Computed values

Within optB88-vdW, VW2S4 (C2/m) is found to have a calculated band gap of 0.00 eV.
As measured, unstrained LiO (P63/mmc) has a volume of 8.37 Å³/atom (diffraction). Within DFT-r2SCAN, lithium peroxide (P42/mnm, No. 136) (+1.6% strain applied along the [100] axis) is found to have an average volume per atom of 9.6 A^3/atom.
Sc4P3Se (I4/mmm, No. 139) was studied in vdW-DF, where its average DOS within approximately ±0.2 eV of the Fermi level equals 0.249 states/eV per atom.
Within DFT (LDA), CuCaBaGe (R3m, No. 160) is found to have a calculated band gap of 0.00 eV.
Within DFT-PBEsol, Cr2SrC2 (I4/mmm, No. 139) is found to have an average DOS within approximately ±0.2 eV of the Fermi level of 0.843 states/eV per atom, a spin polarization ratio near the Fermi energy of -7.64 %, a G_VRH of 47.39 GPa, an aggregate Young's modulus Y (VRH) of 121.4 GPa, an elastic stiffness constant C11 of 190.6 GPa and an elastic stiffness constant C12 of 56.95 GPa.
PSI (P3m1) was studied in LAK, where its calculated band gap equals 1.40 eV.
Within HLE16, AlB2N2P (I-4m2) is found to have a directionally averaged hole effective mass (harmonic mean) of 0.452 m₀.
In the lab, unstrained CoSi (cubic, P213) shows a density of 6.6 g/cm³. Within DFT-r2SCAN, B20 CoSi (P213) (+1.2% uniaxial strain along [110]) is found to have a theoretical density of 6.827 g cm⁻³, an average nearest-neighbor distance of 2.297 angstrom, a minimum distance from Si to its nearest neighbors of 2.287 angstrom, a distance from silicon to the furthest atom in its first coordination sphere of 2.742 angstrom and a mean transverse normal strain of -0.318 %.
Mg3NBi (Pm-3m) was studied in GAM, where its minimum optical phonon frequency ω_min at the Γ point (imaginary modes negative) equals 121.7 1/cm.
Pd2La2PNO2 (P4mm, No. 99) was studied in DFT-PBEsol, where its average volume per atom equals 16.5 A^3/atom.
When unstrained GaN (F-43m) is measured, the highest zone-centre phonon is 552 cm⁻¹. Within DFT-r2SCAN, B1 gallium(III) nitride ((110)-plane biaxial strain: +4.5%, cell clamped out of plane) (remark: without LO-TO splitting) is found to have a highest optical phonon frequency at Γ of 165 1/cm.
Within DFT-PBEsol, Au2GaScO6 (P2/m, No. 10) is found to have an average volume per atom of 12.1 A^3/atom.